DFT results

[DFT (r2SCAN)] Zn3Si2S7 (P1): D_calc = 3.20 g/cm3, energy above the convex hull of competing phases = 39 meV per atom, crystal binding energy relative to isolated atoms = 3.70 eV/atom
[DFT (PBE)] Li₇AlSi₂ (No. 166): volume per atom = 15 Å³ per atom
[r2SCAN+rVV10] Cs2TlBi3 (P63/mmc): formation energy from the elements = -0.4 eV/atom
[DFT (r2SCAN)] Ba₃Hf₂O₇ (No. 139): theoretical band gap = 4.2 eV
[DFT (r2SCAN)] BaPd₅ (No. 191): formation energy from the elements = -0.4 eV/atom
[DFT (r2SCAN)] Li₄Cr₂Ti₃O₁₁ (No. 12): maximum local magnetic moment = 2.28 μB, spontaneous magnetization = 0.00 T, energy advantage of parallel spin alignment over the best alternative arrangement = -20 meV per magnetic atom
[r2SCAN+rVV10] B2 NiGa (Pm-3m): formation energy from the elements = -0.4 eV/atom; vs experiment: formation enthalpy -89.7 kJ/mol, or -0.465 eV per atom (give or take 0.02, by high-temperature direct synthesis calorimetry)
[r2SCAN+rVV10] WHg2P2S2 (P3m1): modulus of rigidity = 21 GPa, modulus of elasticity = 54 GPa
[DFT (r2SCAN)] MnAuZn (No. 107): maximum local magnetic moment = 4.18 μB, spontaneous magnetization = 1.09 T, absolute spin polarisation at the Fermi level = 20 %, energy advantage of parallel spin alignment over the best alternative arrangement = 56.9 meV per magnetic atom
[DFT (r2SCAN)] VNiB₂ (No. 62): occupied Ni d-state mismatch relative to palladium = 0.47 eV
[r2SCAN+rVV10] BaMg₂P₂ (No. 62): D_calc = 3.42 g/cm3, energy above the convex hull of competing phases = 27 meV per atom, crystal binding energy relative to isolated atoms = 3.70 eV/atom
[DFT (r2SCAN)] Ba2Fe3O6Te (P42/mmc) (remark: the magnetic order is undecided): maximum local magnetic moment = 3.50 μB, spontaneous magnetization = 0.00 T, energy advantage of parallel spin alignment over the best alternative arrangement = -490 meV per magnetic atom